With DFT (PBEsol), we obtain for Ti8Pd [I4/mmm] a cell volume per atom of 16 Å^3/atom.

Calculations on TaVNi6 [Cmmm] with BEEF-vdW yield a cell volume per atom of 12 Å^3/atom.

Calculations on NaIn3P2Se2 [P-4m2] with MACE-MPA-0 (machine-learned potential) yield a cell volume per atom of 29 Å^3/atom.

With HSE06 hybrid DFT, we obtain for SrTiPt2Sn [I-4m2] a cell volume per atom of 21 Å^3/atom.

As measured, LuIr (Pm-3m) has a volume of 18.50 Å³/atom (diffraction). With PET-OMat-S (machine-learned potential), we obtain for LuIr [P63/mmc] a cell volume per atom of 22 Å^3/atom.

With AM05, we obtain for Y3ZnGa3Ge2 [P-62m] a cell volume per atom of 19 Å^3/atom.

With r2SCAN meta-GGA, we obtain for Na2TiSe3 [Imm2] a cell volume per atom of 30 Å^3/atom.

With r2SCAN meta-GGA, we obtain for SrCaPt2Cd [Imm2] a cell volume per atom of 24 Å^3/atom.

With DFT (PBEsol), we obtain for AgAlSiTe4 [I-4] a cell volume per atom of 30 Å^3/atom.

Calculations on MoTiSiGe3 [C2] (ε_biax = -1.5% in the (010) plane) with PET-MAD-S 1.6 (machine-learned potential) yield a cell volume per atom of 14 Å^3/atom.

Calculations on BaMgAu [P4/nmm] with DFT-LDA (remark: doubtful: it relaxed to a cell whose proportions differ from the given one's by over 8%) yield a cell volume per atom of 27 Å^3/atom.

With r2SCAN+D3(BJ)-ATM, we obtain for WCu3 [Pmm2] a cell volume per atom of 13 Å^3/atom.

Calculations on Au2Cu [P-1] with vdW-DF3-opt1 yield a cell volume per atom of 15 Å^3/atom.

With DFT (PBEsol), we obtain for CaTiPt2Al [I-4m2] a cell volume per atom of 19 Å^3/atom.

With DFT-LDA, we obtain for ordered W0.5Mo0.5C [Pmm2] a cell volume per atom of 10 Å^3/atom.

With rev-vdW-DF2, we obtain for NbAuAl2 [P4/mmm] a cell volume per atom of 17 Å^3/atom.

With PET-OMat-S (machine-learned potential), we obtain for Pd2AgGa2 [P-3m1] a cell volume per atom of 18 Å^3/atom.

With BEEF-vdW, we obtain for BaLaRh2Ge2 [P4mm] a cell volume per atom of 24 Å^3/atom.

In experiments on unstrained CdSe (P63mc), the volume is 28.05 Å³/atom (diffraction). Calculations on zinc-blende CdSe [F-43m] (under uniaxial strain of +1% in the [110] direction) with MACE-MPA-0+D3(BJ) (machine-learned potential) yield a cell volume per atom of 29 Å^3/atom.

Calculations on Zr2VC3 [P4/mmm] with DFT (PBEsol) yield a cell volume per atom of 11 Å^3/atom.

Measurements on unstrained InN (P63mc) find a volume of 15.39 Å³/atom (diffraction). With PET-MAD-S 1.6+D3(BJ) (machine-learned potential), we obtain for cubic InN (under uniaxial strain of +2.4% in the [111] direction) a cell volume per atom of 16 Å^3/atom.

Calculations on Sr2AgZn [Fm-3m] with DFT (PBEsol) yield a cell volume per atom of 28 Å^3/atom.

As measured, unstrained TiSi2 (Fddd) has a volume of 14.14 Å³/atom (diffraction). With DFT (PBEsol), we obtain for C54 TiSi2 [Fddd] (-2.4% uniaxial strain along [100]) a cell volume per atom of 14 Å^3/atom.

Experiment gives unstrained W (Pm-3n) a volume of 16.42 Å³/atom (diffraction). With GFN1-xTB (tight binding), we obtain for β-W (ε_biax = -0.75% in the (001) plane) a cell volume per atom of 17 Å^3/atom.